1. InAu2CaS4 (I-42m): PBEsol energy of formation -0.7 eV/atom
2. ZrScSi2As2 (P4mm): PBEsol energy of formation -0.7 eV/atom
3. B4PAsSb2 (R3m), -0.5% uniaxial strain along [11-20]: HSE06 lattice constant a 3.497 Å, lattice constant c 34.40 Å, density 5.386 g/cm³, mean distance to the nearest neighbour 2.069 Å, shortest distance from Sb to its first shell of neighbours 2.179 Å, longest distance from Sb to its first shell of neighbours 2.279 Å
4. YPbSnI7 (Cm): r2SCAN mean distance from the Y site to its 4 nearest neighbours 3.031 Å
5. Ge3TiO8 (Pmmm): rigid-ion Morse (force field) volume 10 Å³/atom
6. L12 Pt3Ag (Pm-3m), +1% uniaxial strain along [110]: r2SCAN (remark: without LO-TO splitting) top optical phonon 198 cm-1
7. GaAl2P3 (P3m1), +1% uniaxial strain along [0001]: GFN1-xTB (tight binding) volume 22 Å³/atom
8. Nb2W2GeSi7 (P4mm): LDA energy of formation -0.4 eV/atom
9. Ru2LaSi2B (P4/mmm): PBEsol energy of formation -0.7 eV/atom
10. SnInAgMg (P3m1), using the MgPdInSn cell parameters: r2SCAN resistivity times mean free path, ρλ (in the basal plane) 16.19 10⁻¹⁶ Ω m², resistivity times mean free path, ρλ (along c) 18.48 10⁻¹⁶ Ω m²
11. AgMg2AlS4 (I-42m): PBEsol lowest optical phonon at the zone centre (negative if imaginary) 60.27 cm⁻¹, mean electronic relative permittivity 5.026, lattice thermal conductivity along the c axis at 300 K 3.716 W/(m K), long-wavelength refractive index (mean over directions) 2.242, birefringence (extraordinary less ordinary index) -0.070
12. ZrSrP2O8 (C2/m): PBEsol (remark: doubtful) hole mass (harmonic mean over directions) 5.300 m_e
13. Hf2SSe2Te (P3m1): rVV10 lowest optical phonon at the zone centre (negative if imaginary) 20.85 cm⁻¹
14. Pd2Ge (P4/nmm): r²SCAN+SOC volume 15 Å³/atom
15. Ni5Ir (Cmmm): r2SCAN (remark: without LO-TO splitting) top optical phonon 275 cm-1
16. Cs3TeO4H (P-43m): AM05 (remark: without LO-TO splitting) top optical phonon 758 cm-1
17. AlAg2Y3 (P-3m1): PET-OMAD-S (machine-learned potential) volume 23 Å³/atom
18. GaCuV2 (Pmmm): optPBE-vdW density of states within about 0.2 eV of the Fermi level 0.902 states/eV per atom, mean Fermi velocity 2.898 10⁵ m/s
19. BeZnGe2Bi4 (I-4): r2SCAN (remark: metallic, and in good metals electrons carry most of the heat; the lattice part leaves out scattering by electrons, so may be too high) lowest optical phonon at the zone centre (negative if imaginary) 41.37 cm⁻¹, mean lattice thermal conductivity at 300 K 12.61 W/(m K), lattice thermal conductivity across the c axis at 300 K 13.01 W/(m K), lattice thermal conductivity along the c axis at 300 K 11.82 W/(m K), mean lattice thermal conductivity at 300 K with a single isotope of each element 12.78 W/(m K)
20. BaMgSiSn2 (I-4m2), using the BaMgGaSn2 cell parameters: SevenNet-0 (machine-learned potential) (remark: without LO-TO splitting) top optical phonon 206 cm-1
21. SrAuP (P-6m2): HISS calculated band gap 0.0 eV
22. Ir2Nb2Ca (I4/mmm): PBEsol volume 20 Å³/atom
23. ScRhZn4 (F-43m), -1.2% uniaxial strain along [001]: r2SCAN energy relative to the unstrained cell 1.436 meV/atom, uniaxial stress, positive in tension -2.692 GPa
24. AgLa5S8 (I-4): r2SCAN energy of formation -2.3 eV/atom
25. AlInZnZr (Pmmm): PBEsol Poisson's ratio (Hill average) 0.232, longitudinal speed of sound in a polycrystal 5.327 km/s, transverse speed of sound in a polycrystal 3.148 km/s, elastic Debye temperature 396.5 K
26. PbSn2Si5 (P-42m), [001] axis strained uniaxially by -2.25%: r²SCAN+SOC volume 25 Å³/atom
27. GaNiFeMn (F-43m), under an applied pressure of 10 GPa: r2SCAN volume 11 Å³/atom
28. CuAu2SbS4 (I-42m), using the Ag2CuSbS4 cell parameters: r²SCAN+SOC density of states within about 0.2 eV of the Fermi level 0.320 states/eV per atom
29. theta-Al2O3 (C2/m), under biaxial strain of +1% in the (001) plane: r²SCAN+D4 calculated smallest direct gap 5.665 eV; vs observed: unstrained Al2O3 (R-3c): band gap 8.8 eV
30. NbSiSb (P4/nmm): HSE06 volume 18 Å³/atom
31. Cs2AlF5 (P4/mmm): PET-MAD-S 1.6 (machine-learned potential) bulk modulus 32 GPa
32. VAg3Te4 (P-43m): LDA volume 29 Å³/atom